Simulation summary

According to rev-vdW-DF2, S1 Sc4 Se3 [Pm-3m, #221] has a B0 of 91 GPa.
According to PBE, H4 Mn1 Ni1 [Cmmm, #65] (remark: without LO-TO splitting) has a top zone-centre optical mode of 1514 cm-1.
According to PBEsol, SiSn [P63/mmc] has an electronic density of states near the Fermi level (within about 0.2 eV) of 0.502 states/eV per atom.
At the PET-OMat-S (machine-learned potential) level, Al1 Ga2 P1 Sb2 [Imm2, #44] shows a Debye temperature from elastic wave velocities of 295.6 K.
At the PBEsol level, Al1 Bi1 Fe2 O6 [R3, #146] (at 3 GPa) shows a largest local spin magnetic moment μ_spin of 3.677 μ_B.
According to rSCAN, moissanite-6H (SiC) (started as P63mc (form 2)) has a V/N of 10.3 A^3/atom. As measured, SiC (P63mc) has a volume of 10.36 Å³/atom (6-layer polytype, diffraction).
At the r2SCAN level, WMoS4 [P-6m2] shows a conduction-band effective mass of 0.55 m_e.
At the r2SCAN level, B2 N3 Sc1 [P3m1, #156] shows a calculated Eg of 1.68 eV.
According to PBEsol, Al1 P2 Sc1 [P3m1, #156] has a C13 of 60.74 GPa, a C33 of 102.3 GPa, a C44 of 8.25 GPa, a Voigt-Reuss-Hill Poisson ratio ν_VRH of 0.405, an aggregate compressional wave velocity VP of 6.194 km s⁻¹ and an aggregate shear-wave velocity VS of 2.473 km s⁻¹.
At the PBEsol level, O3 Pb1 Zr1 [Amm2, #38] (+3% biaxial strain in the (001) plane, other dimensions held) shows a mean NN distance of 2.113 Å, a distance from zirconium to the closest atom in its first coordination shell of 2.034 Å and a distance from zirconium to the furthest atom in its first coordination sphere of 2.249 Å.
At the rigid-ion Morse (force field) level, MgZn2O3 [R3] (+0.8% biaxial strain in the (0001) plane) shows an energy difference ΔE with respect to the unstrained lattice of 0.702 meV per atom and a ⟨σ∥⟩ (tension positive) of 1.188 GPa.
According to PET-OMat-S (machine-learned potential), ZrO2 [Fm-3m] (on the lattice of CeO2) has a minimum optical phonon frequency ω_min at the Γ point (imaginary modes negative) of -157.0 cm-1.
According to MACE-MPA-0+D3(BJ) (machine-learned potential), C2 Si1 Ti1 [P3m1, #156] (-0.75% biaxial strain in the (0001) plane) has an energy difference ΔE with respect to the unstrained lattice of 0.862 meV per atom and a ⟨σ∥⟩ (tension positive) of -1.448 GPa.
At the PBEsol level, α-WO3 [P4/nmm, #129] (+2% uniaxial strain along [110]) shows a mean ε_trans of -0.329 %.
At the SevenNet-l3i5 (machine-learned potential) level, Ba1 Ir1 O4 Sr1 [I4mm, #107] shows a V/N of 15.1 A^3/atom.
According to vdW-DF-cx, ScInCS [P3m1] has a heat of formation of -0.40 eV/atom.